cubic Fe3Co9Si4 (space group Pm-3m, No. 221) by r²SCAN -> compression modulus 238 GPa
α-BiB3O6 by HSE06 -> computed direct gap Eg^dir 5.85 eV
TaAs (space group P-6m2), (11-20) surface by r²SCAN+rVV10 -> surface formation energy 2.4 J m-2
hexagonal GeSiBr (space group P63/mmc, No. 194), temperature: 300, bands: hse06, carriers: electrons, doping: 19 by r²SCAN's bands fitted to HSE06's (with spin-orbit coupling) -> bandgap of the input band structure (HSE06 with SOC) 1.31 eV
rhombohedral MgZnAsI (space group R-3m, No. 166) by r²SCAN -> formation energy from the elements -0.7 eV atom⁻¹
triclinic Zr7TiNb8O24N8 (space group P1, No. 1) by HSE06 -> computed Eg 3.0 eV
triclinic Ca9Hg11O20 (space group P-1, No. 2) by r²SCAN0 (remark: without LO-TO splitting) -> highest Γ-point phonon frequency 758 cm^-1
tetragonal Li2Ti3Pd2CuIn3(107) surface (space group I-4m2, No. 119) by r²SCAN (remark: may be polar) -> surface formation energy 1.7 J m-2
orthorhombic Zn2BeTe3 (space group Cmc21, No. 36) by Meep, on r²SCAN with the gap of HSE06 -> efficiency of one zone of a flat lens at a wavelength of 633 nm 79 %
RuInGa2 (space group Pmn21) by r²SCAN+rVV10 -> ρ_calc 7.77 g/cc, decomposition energy (negative if stable) 21 meV per atom, E_coh per atom 4.17 eV atom⁻¹
tetragonal BeCl2 (space group P-4m2, No. 115) by r²SCAN+rVV10 -> atomic volume 19 Å^3/atom [expt.: BeCl2 (Ibam): volume 22.58 Å³/atom (diffraction)]
orthorhombic PtGeSe(010) surface (space group Pca21, No. 29) by r²SCAN -> surface formation energy 0.7 J m-2
Be5ZnAs2Se3 (space group Imm2) by r²SCAN+rVV10 -> net magnetic moment μ 0.0 μB/atom
rhombohedral Na2ScIn3Te6 (space group R-3m, No. 166) by r²SCAN+rVV10 -> modulus of rigidity 22 GPa, Young's modulus 56 GPa
ilmenite-type NaNbO3 (space group R-3) by r²SCAN -> modulus of rigidity 44 GPa, Young's modulus 112 GPa
tetragonal LaNiGa2 (space group I41/amd, No. 141) by r²SCAN -> compression modulus 91 GPa
orthorhombic KNa9In2O8(201) surface (space group Pnma, No. 62) by r²SCAN (remark: may be polar) -> surface formation energy 0.8 J m-2
AgHgAsF6 (space group P312) by r²SCAN, static, by perturbation theory -> powder-averaged static SHG coefficient 23.80 pm/V, maximum static SHG coefficient for parallel polarizations 34.49 pm/V
trigonal ZnSc2Mo3N6 (space group P3m1, No. 156), wavelength: 633, thickness: 10 by r²SCAN+rVV10 -> minimum plasma energy over polarizations 2.67 eV, intermediate-to-maximum principal plasma frequency ratio 0.90, reflectance (633 nm) 34 %, quasi-static Q_LSPR (−ε1/ε2) at 633 nm 0.00, L* 66, a* (redness/greenness) 0.00
monoclinic Y4C7 (space group P21/c, No. 14) by r²SCAN -> compression modulus 118 GPa
ScTiTaWC4 (space group R3m) by PBEsol -> ρ_calc 9.83 g/cc, decomposition energy (negative if stable) 38 meV per atom, density of states at the Fermi level 0.27 per eV per atom
monoclinic GaNbO4 (space group C2/m, No. 12) by HSE06 -> computed Eg 5.1 eV
Ti4Al7B24 (space group P6mm) by r²SCAN -> formation energy from the elements -0.4 eV atom⁻¹
hexagonal Cr4C3N(40-41) surface (space group P-6m2, No. 187), no spin by r²SCAN -> surface formation energy 3.5 J m-2